beta-AlF₃ by DFT (r2SCAN) => bulk modulus B0 50 GPa [observed: AlF3 (R-3c): bulk modulus = 53.06 GPa (powder, 295 K, diamond-anvil X-ray diffraction)]
Li₄Au₂InSn (P4/mmm) by DFT (r2SCAN) => bulk modulus B0 52 GPa
Ti₃Co₂Cu₂Sb₄ (R3m) by DFT (r2SCAN) => bulk modulus B0 111 GPa
GaSeCl (P3m1) by r2SCAN+rVV10 => bulk modulus B0 27 GPa
LiMg₆Ga₂AlTe₉ (Cm) by r2SCAN+rVV10 => bulk modulus B0 36 GPa
DyMgSn (I4/mmm) by DFT (r2SCAN) => bulk modulus B0 62 GPa
Li₂MgGa (P-43m) by DFT (r2SCAN) => bulk modulus B0 37 GPa
Sr₄Cu₂O₇ (P2₁/c) by r2SCAN+U => bulk modulus B0 105 GPa
LiRu7Rh4 (P-6m2) by DFT (PBEsol) => bulk modulus B0 246 GPa
ZnTlAlSiAs₄ (I-4) by r2SCAN+rVV10 => bulk modulus B0 70 GPa
Pb₂MoO₄ (P2₁/c) by r2SCAN+U => bulk modulus B0 57 GPa
CsB₃Se₅ (P2₁2₁2₁) by r2SCAN+rVV10 => bulk modulus B0 14 GPa
BiHgO₂Cl (Pnma) by r2SCAN+rVV10 => bulk modulus B0 40 GPa
perovskite CaNbO₃ by r2SCAN+rVV10 => bulk modulus B0 183 GPa
CuAl₄ (P4/nmm) by DFT (r2SCAN) => bulk modulus B0 100 GPa
PtGeTe (P2₁3) by r2SCAN+rVV10 => bulk modulus B0 127 GPa
LiLu4MgPt4Bi5 (P3m1) by DFT (r2SCAN) => bulk modulus B0 79 GPa
Lu2AsTe (R-3m) by r2SCAN+rVV10 => bulk modulus B0 80 GPa
rock-salt LaTe (Fm-3m) by DFT (r2SCAN) => bulk modulus B0 58 GPa [observed: bulk modulus = 60.6 GPa]
CuAl₂S₄ (Fd-3m) by DFT (r2SCAN) => bulk modulus B0 94 GPa
Li₄Ti₃S₈ (R-3m) by DFT (r2SCAN) => bulk modulus B0 54 GPa
Mg3Ta3Pd4 (P4/mmm) by DFT (PBEsol) => bulk modulus B0 135 GPa
ordered Mg₀.₅Cd₀.₅Se₀.₂₅S₀.₇₅ (R3m) by DFT (r2SCAN) => bulk modulus B0 57 GPa
Ta2FeCoSnSb (R3m) by r2SCAN+rVV10 => bulk modulus B0 189 GPa
Nb₃As₂Te (P-6m2) by DFT (r2SCAN) => bulk modulus B0 151 GPa
K2MgV2O7 (P42/mnm) by r2SCAN+U => bulk modulus B0 40 GPa
Cu3AsO3 (R3c) by r2SCAN+U => bulk modulus B0 19 GPa
MgSc(CN₂)N (R3m) by DFT (r2SCAN) => bulk modulus B0 139 GPa
Tl2VO3 (Pnma) by r2SCAN+U => bulk modulus B0 28 GPa
Li2BeGeS4 (Pc) by DFT (r2SCAN) => bulk modulus B0 50 GPa
PtTiO₄ (Cmmm) by DFT (r2SCAN) => bulk modulus B0 255 GPa
AgInS2 (Pna21) by DFT (r2SCAN) => bulk modulus B0 58 GPa [observed: AgInS2 (chalcopyrite, I-42d): bulk modulus = 54.1 GPa]